Within PBE+U, CdMnO2 (space group C2/m) is found to have a largest atomic spin magnetic moment of 4.238 Bohr magnetons.
Si2CGe (space group P3m1) was studied in DFT (PBE), where its mean atomic volume equals 15 A^3/atom.
Within DFT (PBE), C11b TaNi2 (+0.75% biaxial strain in the (100) plane) is found to have a mean atomic volume of 13 A^3/atom. In the lab, unstrained TaNi2 (I4/mmm) shows a volume of 13.11 Å³/atom (diffraction).
Within DFT (PBEsol), La3AgSiS7 (space group P6_3) (-1.5% uniaxial strain along [0001]) is found to have a mean atomic volume of 22 A^3/atom. In the lab, unstrained La3AgSiS7 (P63) shows a volume of 22.67 Å³/atom (293 K, diffraction).
Within DFT-LDA, LaCuZn (space group Imm2) (on the lattice of CeCuZn) is found to have a density of states N(E) averaged over approximately EF ± 0.2 eV of 0.610 states/eV per atom.
PdCoSi4 (space group R-3m) was studied in DFT-LDA, where its density of states N(E) averaged over approximately EF ± 0.2 eV equals 0.173 states/eV per atom.
magnesium oxide (space group R-3m) (+1.5% biaxial strain in the (0001) plane) was studied in PET-MAD-S 1.6 (machine-learned potential), where its mean atomic volume equals 10 A^3/atom. Measurements on unstrained MgO (Fm-3m) find a volume of 9.34 Å³/atom (diffraction).
In4PAs3 (space group Cm) was studied in r2SCAN meta-GGA (remark: without LO-TO splitting), where its maximum zone-center phonon frequency (no LO-TO splitting) equals 301 cm-1.
Within DFT (PBE), Hf2ZrTi2N5 (space group R-3m) (+1.5% uniaxial strain along [0001], other dimensions held) is found to have a ⟨dNN⟩ of 2.214 Å, a shortest N–neighbor distance in the first coordination shell of 2.179 Å and a largest N–ligand distance in the first coordination shell of 2.279 Å.
Nd2NiO4 (space group I4/mmm) was studied in DFT (PBE), where its DOS spin polarization near EF equals 87.81 % and its largest atomic spin magnetic moment equals 2.739 Bohr magnetons. Experiment gives Nd2NiO4 (low-temperature tetragonal (LTT) Ruddlesden-Popper, P42/ncm) an ordered moment of 3.2 μB (powder, for Nd, 1.5 K, earlier experiment).
Within DFT (PBE), zinc-blende SiGe (space group F-43m) is found to have a G_VRH of 55.30 GPa, a Young's modulus (Voigt–Reuss–Hill average) of 133.0 GPa, a C11 of 130.3 GPa, a C12 of 46.77 GPa and a C44 of 66.71 GPa.
Within DFT (PBEsol), HfTiN2 (space group P4/mmm) (+2% biaxial strain in the (001) plane) is found to have a frequency of the lowest Γ-point optical mode (negative values denote imaginary frequencies) of 197.0 cm-1.
A 2D sheet of V2S2SeTe was studied in DFT (PBEsol), where its theoretical band gap equals 0.0 eV.
ScBP2 (space group C2/m) (on the lattice of AlBP2) was studied in DFT (PBE), where its ⟨dNN⟩ equals 2.081 Å and its average distance from the Sc site to its first coordination shell equals 2.642 Å.
Within MACE-MPA-0 (machine-learned potential), CrMo2N3 (space group P-3m1) is found to have a frequency of the lowest Γ-point optical mode (negative values denote imaginary frequencies) of 84.08 cm-1.
Within DFT (PBE), Ga5AlN6 (space group Cm) (+1.5% biaxial strain in the (001) plane) is found to have a mean atomic volume of 12 A^3/atom.
MgCaO2 (space group R-3m) (+2% biaxial strain in the (11-20) plane) was studied in CHGNet 0.3.0 (machine-learned potential), where its strain-induced change in total energy equals 5.457 meV atom⁻¹ and its average in-plane stress (tensile positive) equals 3.655 GPa.
IrCu5 (space group C2/m) was studied in vdW-DF, where its density of states N(E) averaged over approximately EF ± 0.2 eV equals 0.611 states/eV per atom.
ThCr2Si2-type BaPd2As2 (space group I4/mmm) was studied in DFT (PBE), where its mean atomic volume equals 22 A^3/atom.
rutile molybdenum dioxide (at 5 GPa) was studied in optB86b-vdW, where its net spin moment equals 0.6 Bohr magnetons per atom.
Ta7Mn6Si8 (space group P2/m) was studied in DFT (PBE), where its largest atomic spin magnetic moment equals 1.820 Bohr magnetons.
VMoN2 (space group R-3m) was studied in optB88-vdW (remark: doubtful), where its density of states N(E) averaged over approximately EF ± 0.2 eV equals 0.868 states/eV per atom and its mean carrier speed at the Fermi energy equals 3.812 10⁵ m/s.
Within DFT (PBEsol), CuGaOSe (space group P3m1) is found to have a density of states N(E) averaged over approximately EF ± 0.2 eV of 0.400 states/eV per atom.
Within DFT (PBEsol), thallium hexachlorostannate (space group Fm-3m) (at 1 GPa) is found to have a theoretical band gap of 2.2 eV.